| Compound | Symmetry | Functional | Volume [Å³ per atom] | measured |
|---|---|---|---|---|
| monoclinic Ba6PtIn2 | P2_1/c | DFT-r2SCAN | 47.7 | - |
| orthorhombic La2Ta3O8S2 | Pnnm | DFT-r2SCAN | 14.9 | - |
| orthorhombic BaLu2Te4 | Pnma | r2SCAN+rVV10 | 33.9 | volume 33.78 Å³/atom (293 K, diffraction) |
| monoclinic CeCoAl | C2/m | DFT-r2SCAN | 18.4 | - |
| tetragonal Pt2MnAl | I4/mmm | DFT-r2SCAN | 14.7 | - |
| tetragonal CaSnAs | P4/nmm | r2SCAN+rVV10 | 26.7 | - |
| monoclinic Ba4BiAsBr2 | P2/m | r2SCAN+rVV10 | 40.3 | - |
| Ba5Mg4Zn | P4/mmm | DFT-r2SCAN | 40.2 | - |